At the r2SCAN+U+rVV10 level, KLiMn$_{2}$O$_{4}$ [#12] shows a theoretical VBM–CBM gap of 2.16 eV.
According to HSE06, NaBeH$_{3}$ [#19] has a theoretical VBM–CBM gap of 6.32 eV.
At the G0W0 with spin-orbit coupling level, ZnHfO$_{2}$F$_{2}$ [#13] shows a theoretical VBM–CBM gap of 6.69 eV.
At the r²SCAN level, Cu$_{2}$VO$_{4}$ [#141] shows a theoretical VBM–CBM gap of 0.00 eV.
According to r²SCAN, MS2-lithium monoboride has a theoretical VBM–CBM gap of 0.00 eV.
According to HSE06, Cs$_{3}$(SO$_{4}$)F [#215] has a theoretical VBM–CBM gap of 6.12 eV.
According to r²SCAN, Ti2BeB4 [Immm] has a theoretical VBM–CBM gap of 0.00 eV.
According to r²SCAN, SrCrO4 [P6222] has a theoretical VBM–CBM gap of 2.98 eV. As measured, SrCrO4 (P21/c) has a band gap of 2.44 eV (powder, UV-visible diffuse reflectance).
According to PBE0, CaYbO$_{2}$ [#166] has a theoretical VBM–CBM gap of 2.07 eV.
According to r2SCAN+U, SZO (SrZrO$_{3}$) [#74] has a theoretical VBM–CBM gap of 4.15 eV.
According to r2SCAN+rVV10, Na$_{2}$ReCl$_{6}$ [#2] has a theoretical VBM–CBM gap of 1.21 eV.
At the HSE06 level, thallium cadmium triiodide (TlCdI$_{3}$) [#161] shows a theoretical VBM–CBM gap of 1.74 eV.